DFT results

PET-OMat-S (machine-learned potential) predicts that CoCuSi2 (Pmn21) (remark: doubtful: it relaxed to a cell whose proportions differ from the given one's by over 8%) has a cell volume per atom of 12.5 Å³/atom.

SCAN gives rhombohedral B5P3Sb2 (R3m) a cell volume per atom of 14.1 Å³/atom.

rigid-ion Morse (force field) gives orthorhombic SnTiSi2O8 (Pmmm) a cell volume per atom of 9.8 Å³/atom.

PBE+U predicts that monoclinic V2CrMn9O16 (C2/m) has a cell volume per atom of 12.0 Å³/atom.

SevenNet-l3i5+D3(BJ) (machine-learned potential) predicts that monoclinic Sn3Ge3N8 (Pm) ((100) in-plane biaxial strain of +2.25%) has a cell volume per atom of 14.9 Å³/atom.

PET-MAD-S 1.6 (machine-learned potential) predicts that In2TeS (Fmmm) (+2% biaxial strain in the (100) plane) has a cell volume per atom of 30.9 Å³/atom.

rev-vdW-DF2 gives orthorhombic Al2B2N3Sb (Pmm2) a cell volume per atom of 13.2 Å³/atom.

MACE-MPA-0 (machine-learned potential) gives orthorhombic Ge2N2O (Cmc21) a cell volume per atom of 14.2 Å³/atom. Experiment gives Ge2N2O (Cmc21) a volume of 13.68 Å³/atom (diffraction).

PET-OMat-S (machine-learned potential) predicts that beta-Sn3N4 (P63/m) has a cell volume per atom of 17.1 Å³/atom.

PBE+D3(BJ) predicts that trigonal Bi2Lu2AsCl (P3m1) has a cell volume per atom of 27.5 Å³/atom.

DFT (PBEsol) predicts that monoclinic WO3 (P21/c) has a cell volume per atom of 13.6 Å³/atom. When WO3 (P4/nmm) is measured, the volume is 13.83 Å³/atom (diffraction).

PBE+D3(BJ) predicts that orthorhombic Al4AsSb3 (Amm2) has a cell volume per atom of 27.6 Å³/atom.

PBE+U gives rhombohedral Ga2Fe15Eu2C3 (R-3m) a cell volume per atom of 12.7 Å³/atom.

r2SCAN meta-GGA gives hexagonal InPtY (P-62m) a cell volume per atom of 21.7 Å³/atom.

DFT (PBEsol) predicts that trigonal InGa2Sb2Bi (P3m1) has a cell volume per atom of 31.6 Å³/atom.

DFT (PBE) gives monoclinic Fe3OsB4 (Pm) ((001) in-plane biaxial strain of +1%) a cell volume per atom of 8.7 Å³/atom.

SevenNet-l3i5 (machine-learned potential) gives cubic double perovskite ReCrSr2O6 a cell volume per atom of 12.5 Å³/atom.

r2SCAN meta-GGA predicts that Y2Sc5GaN8 (C222) has a cell volume per atom of 12.1 Å³/atom.

SevenNet-l3i5 (machine-learned potential) predicts that trigonal Al5GaN6 (P3m1) has a cell volume per atom of 10.8 Å³/atom.

MACE-MPA-0 (machine-learned potential) predicts that Mg6Sb3As (R-3m) has a cell volume per atom of 28.4 Å³/atom.

DFT (PBE) gives tetragonal BiSi2NbO8 (I-4m2) (+0.75% [001] uniaxial strain) a cell volume per atom of 11.9 Å³/atom.

DFT (PBEsol) predicts that orthorhombic NbTaN2 (Pmm2) (under an applied pressure of 3 GPa) has a cell volume per atom of 10.5 Å³/atom.

MACE-MPA-0 (machine-learned potential) gives Ga2AlN3 (P3m1) (-1.5% biaxial strain in the (0001) plane) a cell volume per atom of 11.1 Å³/atom.

rSCAN gives RbCl (Pm-3m) a cell volume per atom of 30.0 Å³/atom. Experimentally, RbCl (Fm-3m) has a volume of 35.63 Å³/atom (diffraction).

PBE+D3 gives trigonal SnLi2N2 (P-3m1) (+1.5% [0001] uniaxial strain) a cell volume per atom of 10.5 Å³/atom.

DFT (PBE) predicts that ZnV2O4 (I41/amd) (+1.2% uniaxial strain along [110]) has a cell volume per atom of 10.7 Å³/atom. Experiment gives unstrained ZnV2O4 (Fd-3m) a volume of 10.62 Å³/atom (diffraction).

DFT (PBEsol) gives cubic Au5Ca (F-43m) ((111) in-plane biaxial strain of -3%) a cell volume per atom of 18.6 Å³/atom.

DFT (PBE) gives AlN (Fm-3m) a cell volume per atom of 8.4 Å³/atom. As measured, AlN (P63mc) has a volume of 10.43 Å³/atom (diffraction).

DFT (PBE) predicts that orthorhombic Sn2CO6 (C222) has a cell volume per atom of 16.8 Å³/atom.

MACE-MPA-0 (machine-learned potential) predicts that Cs2CaF4 (I4/mmm) has a cell volume per atom of 22.6 Å³/atom.

DFT-LDA predicts that tetragonal Hg2CaAs2 (I4/mmm) (remark: doubtful: it relaxed to a cell whose proportions differ from the given one's by over 8%) has a cell volume per atom of 22.8 Å³/atom.

Stillinger-Weber (force field) predicts that trigonal Hg5CdTe6 (P31m) has a cell volume per atom of 33.7 Å³/atom.